When SiO₂ (P2₁3) (uniaxial strain ε = -2.4% along [110]) is calculated with GGA-PBEsol, the strain energy E_s is 2.180 meV atom⁻¹ and the stress along the uniaxial loading direction (positive for tension) is -1.403 GPa.
We ran SevenNet-0 (machine-learned potential) on WTi2VO8 (C222) (+3.6% uniaxial strain along [010]) (remark: doubtful: it relaxed to a cell whose proportions differ from the given one's by over 8%) and found that its V/N is 12.5 A^3/atom.
We ran r²SCAN on ordered NiGe₀.₅Si₀.₅ (Pmc2₁) (uniaxial strain ε = -1.5% along [010]) and found that its V/N is 12.5 A^3/atom.
When ordered CdS₀.₆Se₀.₄ (R3m) is calculated with Stillinger-Weber (force field), the lowest zone-centre optic mode frequency (negative when imaginary) is 46.06 cm-1.
When beta-NaS is calculated with GGA-PBEsol, the V/N is 21.6 A^3/atom. Experimentally, NaS (R-3m) has a volume of 26.23 Å³/atom (diffraction).
We ran PET-OMat-S (machine-learned potential) on LuRh₂InBi (I4mm) and found that its elastic modulus C11 is 103.0 GPa, its elastic modulus C12 is 44.55 GPa, its elastic modulus C13 is 29.29 GPa, its elastic modulus C33 is 71.68 GPa and its elastic modulus C44 is -13.13 GPa.
When CdB2ZrO6 (R-3) (+1% biaxial strain in the (0001) plane) is calculated with GGA-PBE, the V/N is 11.4 A^3/atom.
When beta-Ge3N4 (P63/m) (+3.6% uniaxial strain along [1-100], other dimensions held) is calculated with GGA-PBEsol, the calculated min. direct gap is 1.653 eV.
We ran r²SCAN on W₂MoO₉ (Cmmm) ((001) in-plane biaxial strain of -2.25%) and found that its mean in-plane stress σ_∥ (positive = tensile) is -11.74 GPa.
We ran GGA-PBE on Ti₄TaGa₄Al (C2/m) (uniaxial strain ε = -2% along [001]) and found that its V/N is 15.9 A^3/atom.
We ran WC on Ba2BiSbO6 (R-3) (remark: without LO-TO splitting) and found that its highest phonon wavenumber at q = 0 (without LO–TO splitting) is 638 cm-1.
When Na₆CS (P6̄m2) is calculated with MACE-MPA-0 (machine-learned potential) (remark: without LO-TO splitting), the highest phonon wavenumber at q = 0 (without LO–TO splitting) is 302 cm-1.
We ran r2SCAN+SOC on CaPb₂ (P6₃/mmc) ((0001) in-plane biaxial strain of -1%) and found that its V/N is 31.8 A^3/atom.
We ran GGA-PBE on Ti₄NiP (P4/mcc) ((100) in-plane biaxial strain of +1.5%) and found that its density of states within about 0.4 eV of the Fermi energy is 1.044 states/eV per atom.
We ran GGA-PBE on Ta6Co16Ge7 (Fm-3m) and found that its total magnetic moment per atom is 0.00 μ_B/atom.
We ran GW (G0W0@PBEsol) on sphalerite (ZnS) ((001) in-plane biaxial strain of +0.5%) and found that its calculated min. direct gap is 3.289 eV. Experimentally, unstrained ZnS (β, F-43m) has a band gap of 3.6 eV (0 K).